Simulation summary

compound & space group & system & theory & remark & result & experimental value \\
\hline
CdHg3S4 (cadmium mercury sulfide) & #215 & -1.5% equibiaxial strain in (110) & r²SCANh & - & calculated smallest direct gap 0.711 eV & - \\
SiO2 & Ama2 & at 8 GPa & HSE06 & - & calculated smallest direct gap 8.245 eV & SiO2 (P42/mnm) at ambient pressure: optical gap = 8.75 eV (single crystal, 290 K, optical absorption threshold) \\
Ca3P2 (calcium phosphide) & #194 & - & HSE06 & - & calculated smallest direct gap 2.381 eV; median of the optical transition energies 5.008 eV & - \\
C12H12Se4 & #12 & 4.5 GPa & mBEEF & - & calculated smallest direct gap 1.627 eV & - \\
Ba3SrTaNbO9 & #156 & +1% equibiaxial strain in (0001) & evGW@r²SCAN & - & calculated smallest direct gap 5.550 eV & - \\
BiSbSe2Te & #156 & - & evGW0@r²SCAN & - & calculated smallest direct gap 0.896 eV & BiSbSe2Te (alloy, R-3m): band gap = 0.26 eV (5 K, onset of infrared transmittance) \\
TiSnPtS6 & P3m1 & - & rev-vdW-DF2 & - & calculated smallest direct gap 0.358 eV & - \\
Ag2BiSbO4 & #5 & constrained to the K2BiSbO4 lattice & RS-DDH & - & calculated smallest direct gap 2.600 eV & - \\
LuSF & R-3m & +1.12% shear strain between [0001] and [11-20] & HSE06 & - & calculated smallest direct gap 4.307 eV; directionally averaged hole effective mass (harmonic mean) 0.536 m_e & - \\
GaSbO4 & C2/m & +1.5% shear strain between [010] and [001] & PBEsol & - & calculated smallest direct gap 1.442 eV & - \\
NaLi2Rh3Se6 & R-3 & - & SCAN0 & - & calculated smallest direct gap 2.451 eV & - \\
RaMgPH & #156 & - & HSE06 & - & calculated smallest direct gap 3.045 eV; directionally averaged hole effective mass (harmonic mean) 0.763 m_e & - \\
Al8PAs4Sb3 & #160 & constrained to the Ga8PAs4Sb3 lattice & PBEsol & - & calculated smallest direct gap 0.502 eV & - \\
ScIn3AlN5 (scandium indium aluminum nitride) & #44 & +2% equibiaxial strain in (001) & GAM & - & calculated smallest direct gap 0.628 eV & - \\
ScTaS4 (scandium tantalum sulfide) & #10 & +0.8% equibiaxial strain in (100) & LDA & doubtful: the gap is so narrow that the bands may be crossed or inverted & calculated smallest direct gap 0.183 eV & - \\
Ag4HgGe2Te7 & #9 & - & GW (G0W0@r²SCAN) & - & calculated smallest direct gap 0.561 eV & - \\
scheelite SrWO4 & I41/a & +3% uniaxial strain along [110] & DD-RSH-CAM & - & calculated smallest direct gap 7.741 eV & - \\
Sc3GaAl4N8 (scandium gallium aluminum nitride) & #8 & +2% equibiaxial strain in (010) & evGW0@r²SCAN & - & calculated smallest direct gap 4.614 eV & - \\
Ta3NbO10 & P1 & +3% uniaxial strain along [100], other dimensions held & GW (G0W0@PBEsol) & - & calculated smallest direct gap 4.462 eV & - \\
GeSeTe & #24 & - & HSE06 & - & calculated smallest direct gap 1.715 eV & - \\
orthorhombic CsPbBr3 & #62 & uniaxial [001] strain of +2% & LDA & - & calculated smallest direct gap 2.779 eV & - \\
Ga5N2P2As & #44 & uniaxial [010] strain of -1% & r2SCAN & - & calculated smallest direct gap 0.735 eV & - \\
Bi6O8Te & #148 & - & GW (G0W0@HSE06) & - & calculated smallest direct gap 3.069 eV; median of the optical transition energies 5.848 eV & - \\
SrSnTeO6 & #149 & - & GW (G0W0@LDA) & - & calculated smallest direct gap 5.185 eV & - \\